At the HSE06 level, Au4SnGeSb2 (Imma, no. 74) (Imma site ordering, fraction of unlike pairs = 62%) shows a density of states within about 0.4 eV of the Fermi level of 0.380 states/eV per atom.

At the r²SCAN level, TiV2Ga3 (Cmmm, no. 65) shows a density of states within about 0.2 eV of the Fermi level of 0.473 states/eV per atom, a shear modulus (Hill average) of 81.15 GPa, a Young's modulus (Hill average) of 206.1 GPa, a Poisson's ratio (Hill average) of 0.270, a longitudinal speed of sound in a polycrystal of 6.080 km/s and a transverse speed of sound in a polycrystal of 3.413 km/s.

According to SCAN+rVV10, Mg2HgZnS4 (I-42m) has a mean electron mass of 0.22 electron masses.

According to PBEsol+SOC, Zr4VC4 (I4/m, no. 87) has a density of states within about 0.2 eV of the Fermi level of 0.478 states/eV per atom, a largest spin moment on one atom of 0.620 μB and a largest orbital moment on one atom, in size of 0.010 μB.

At the HSE06@PBE level, Ba2YNbO6 (Fm-3m) (+2.4% biaxial strain in the (001) plane, other dimensions held) shows a calculated band gap of 4.72 eV. As measured, unstrained Ba2YNbO6 (Fm-3m) has a band gap of 3.8 eV (powder, diffuse reflectance).

According to optB88-vdW, In2Al3N4Sb (Imm2, no. 44) has an energy of formation of -0.62 eV per atom.

According to r2SCAN0, MgBeCd2Te4 (P3m1, no. 156) has a calculated band gap of 3.06 eV.

At the LAK level, FeNi9Cu2 (P4/mmm, no. 123) (ε_[001] = +2.4%, uniaxial) shows a density of states within about 0.4 eV of the Fermi level of 0.805 states/eV per atom, a spin polarisation near the Fermi level of -66.47 % and a largest spin moment on one atom of 3.197 μB.

According to PBEsol, Ru2Co3Si10 (R-3m, no. 166) has a density of states within about 0.4 eV of the Fermi level of 0.397 states/eV per atom.

At the SevenNet-l3i5 (machine-learned potential) level, Hf5FeZn4 (P4/mmm, no. 123) (remark: doubtful: it relaxed to a cell whose proportions differ from the given one's by over 8%; without LO-TO splitting) shows a top optical phonon of 179 cm⁻¹.

At the DD-RSH-CAM level, GaVO4 (gallium orthovanadate) (Cmcm, no. 63) (ε_[100] = -0.75%, uniaxial) shows a calculated band gap of 6.40 eV.

According to HSE06, Al5P2As3 (I-4m2, no. 119) (2 GPa) has an onset of strong absorption (10 per μm) of 4.030 eV, a reflectance at 589 nm of 23.63 %, a refractive index at 589 nm of 2.892, an extinction coefficient at 589 nm of 0.000, a refractive index at 193 nm of 2.139 and an extinction coefficient at 193 nm of 2.962.

According to LDA, Na2MoF6 (P-31m, no. 162) (+1.5% biaxial (10-10) strain at constant perpendicular cell length) has a density of states within about 0.2 eV of the Fermi level of 0.865 states/eV per atom, a spin polarisation near the Fermi level of 100 % and a largest spin moment on one atom of 1.613 μB.

At the HSE06 level, chalcopyrite silver indium disulfide (ε_[110] = -0.5%, uniaxial) shows a calculated band gap of 1.55 eV. In the lab, unstrained AgInS2 (chalcopyrite, I-42d) shows a band gap of 1.87 eV (direct).

According to r2SCAN+D3(BJ), C6H14N4O6 (P21/c, no. 14) (biaxially strained by +3% in the (100) plane) has a volume of 8.6 Å³ per atom. When unstrained C6H14N4O6 (P21/c) is measured, the volume is 9.32 Å³/atom (200 K, diffraction).

At the r²SCAN level, UNCl (P4/nmm) shows a largest spin moment on one atom of 1.993 μB.